According to a fit to the RPA's screening (on r2SCAN's bands), alpha-quartz GeO2 (P3121) has a screening parameter μ of 1.38 Å⁻¹.
At the DFT (r2SCAN) level, LuRh3B2 (P6/mmm) shows a density of 10.85 g/cc, an energy relative to competing phases of 1 meV/atom, a crystal binding energy relative to isolated atoms of 6.24 eV atom⁻¹ and a density of states at the Fermi energy of 0.35 per eV per atom.
According to r2SCAN+rVV10, RbCu2I3 (Cmcm, no. 63) has a density of 4.97 g/cc, an energy relative to competing phases of 12 meV/atom and a crystal binding energy relative to isolated atoms of 2.93 eV atom⁻¹.
According to hybrid DFT (HSE06), Cs2AgBiCl6 (P-3m1) has a calculated min. direct gap of 4.23 eV.
According to DFT (r2SCAN), BeNiN (P-6m2) has a maximum local moment m_max of 0.78 Bohr magnetons, a magnetic polarization J of 0.41 T, a magnitude of the spin polarisation of the Fermi-level density of states of 76 % and a ferromagnetic stabilization energy relative to the lowest competing magnetic order of 9 meV per magnetic atom.
According to r2SCAN, Reuss's bound at 300 K, Ca2MgNi3N3 (P-62m) has a r2SCAN Reuss-averaged bulk modulus at 300 K of 79.4 GPa.
At the DFT (r2SCAN) level, La3CuGeS7 (P63, no. 173) shows a hydrostatic piezoelectric coefficient dh of 0.1 pC/N, a lowest eigenvalue of the piezoelectric strain tensor d_3jk (field along polar axis 3) of -7.1 pC/N, a largest shear piezoelectric strain constant of 17.4 pC/N and a maximum thickness-shear mode (TSM) coupling k² of 5.1 %.
At the DFT (r2SCAN) level, ZnCl2 (I-42d) shows an optical dielectric constant calculated with r2SCAN of 2.99.
At the the learned potential PET-MAD, at its own relaxed structure and not DFT's level, Zr3TlN (Pm-3m) shows a mean atomic volume of the MLFF-optimized structure of 18.43 Å³/atom, a ML-potential energy of formation for structures optimised with the same potential of -0.979 eV atom⁻¹ and a formation energy with respect to competing phases, with relaxations and energies from the same ML interatomic potential of -50 meV/atom.
At the r2SCAN+rVV10 level, BaTi2O5 (C2/m, no. 12) shows a heat of formation of -3.45 eV atom⁻¹.
According to r2SCAN with spin-orbit coupling, Ag3SeI (Cc) has a r2SCAN+SOC band gap of 0.72 eV.
As measured, BiSBr (Pnma) has a volume of 26.00 Å³/atom (diffraction). At the r2SCAN+D4 level, BiSBr (Pnma) shows a cell volume per atom of 31.1 Å³/atom.
According to DD-RSH-CAM with spin-orbit coupling, KNbO3 (R-3, no. 148) has a calculated difference between the lowest direct and fundamental band gaps (E_dir − Eg) in DD-RSH-CAM of 0.11 eV.
According to r2SCAN+rVV10, In4Ge3Se5I2 (P3m1, no. 156) has a heat of formation of -0.48 eV atom⁻¹.
At the hybrid DFT (HSE06) level, TaF5 (C2/m, no. 12) shows a calculated bandgap of 8.01 eV.
According to DFT (r2SCAN), Hf2GeO6 (Imm2, no. 44) has a heat of formation of -2.97 eV atom⁻¹.